* intermetallic WNi4 (space group I4/m), -1.2% uniaxial strain along [110]: PET-OMAD-S (machine-learned potential) (remark: without LO-TO splitting) highest Γ-point phonon frequency 263 cm-1
* KAu2SbSe4 (space group I-42m): DFT (r2SCAN) (remark: doubtful: it relaxed to a cell whose proportions differ from the given one's by over 8%; without LO-TO splitting) highest Γ-point phonon frequency 230 cm-1
* OsTlCl6 (osmium thallium chloride) (space group R-3m): HSE12 maximum site-projected spin moment 2.204 μ_B
* SnGe5 (space group Imm2): DFT (r2SCAN) average volume per atom 25 Å³ per atom
* CsAuCdSe2 (cesium gold cadmium selenide) (space group Cmme), +1.5% biaxial strain in the (001) plane: DFT (r2SCAN) average volume per atom 32 Å³ per atom
* lanthanum sesquioxide (space group R-3): DFT (PBEsol) Hill shear modulus 45.74 GPa, E_VRH 118.0 GPa, structural energy difference relative to the P-3m1 form 99.63 meV per atom, isotropic Poisson ratio (VRH) 0.289, longitudinal sound velocity vl (polycrystalline) 5.137 km s⁻¹
* Mg2Zn2STe2Se (space group Pm): DFT (r2SCAN) orientationally averaged effective hole mass (harmonic average) 0.365 m₀
* nisbite (nickel diantimonide): DFT (r2SCAN) average volume per atom 21 Å³ per atom [measured: volume 20.95 Å³/atom (diffraction)]
* intermetallic FePtNi10 (space group C2/m), -1.6% uniaxial strain along [010]: DFT (PBEsol) (remark: without LO-TO splitting) highest Γ-point phonon frequency 303 cm-1
* magnesite (MgCO3) (space group R-3c): DFT-LDA computed min. direct gap 5.557 eV
* CaGeP2O8 (space group C2/m): hybrid DFT (HSE06) formation energy from the elements -2.5 eV/atom
* InGaAs2 (space group P3m1): DFT (r2SCAN) mass density 5.420 g/cm³, ⟨dNN⟩ 2.506 Å, unit-cell edge length a 4.151 Å, c lattice constant 6.866 Å, mean bond length between the As site and its 4 nearest neighbours 2.554 Å
* ordered In0.5Al0.5Sb (space group P-4m2): DFT-LDA computed band gap Eg 0.3 eV
* D03 Ta3W: DFT (PBEsol) average volume per atom 17 Å³ per atom
* intermetallic HfNbCr4 (space group F-43m), +3% biaxial strain in the (110) plane: DFT (PBEsol) (remark: without LO-TO splitting) highest Γ-point phonon frequency 372 cm-1
* Ag2CdGeSe3Te (space group Cm), -0.8% biaxial strain in the (010) plane: hybrid DFT (HSE06) average volume per atom 28 Å³ per atom